First-principles data

* ScAsSe2Te2 in P-6m2: DFT (PBE) (remark: doubtful: it includes the strain energy of another functional's geometry) formation energy per atom -0.48 eV per atom
* molybdenum: DFT (PBEsol) V/N 15.3 Å³ per atom; vs experiment: volume 15.58 Å³/atom (diffraction)
* CoCu2Ni2 in R3m, -1.5% biaxial strain in the (0001) plane: r2SCAN meta-GGA out-of-plane strain normal to (0001) 0.910 %
* Fe3O6Rb5 in I-42d: PBE+U unit-cell parameter a 8.795 Å, c-axis length 15.07 Å
* silicon-II: DFT (PBEsol) average DOS within approximately ±0.2 eV of the Fermi level 0.358 states/eV per atom, ⟨v_F⟩ 12.49 10⁵ m/s
* NaHF2 in R-3m, -2.4% uniaxial strain along [0001]: DFT (PBEsol) average lateral strain 1.100 %
* As2Be2Ca in P-3m1, -1% uniaxial strain along [0001]: DFT (PBEsol) calculated minimum vertical band gap 1.467 eV
* HfO6Sr2Ti in P4mm, +4.5% biaxial strain in the (001) plane: DFT (PBEsol) unit-cell parameter a 5.878 Å, c-axis length 3.983 Å, mass per unit volume 6.005 g cm⁻³, mean distance to the closest neighbouring atom 2.120 Å, minimum first-shell coordination distance d_min of Sr 2.751 Å, longest center-to-vertex distance in the Sr coordination polyhedron 3.013 Å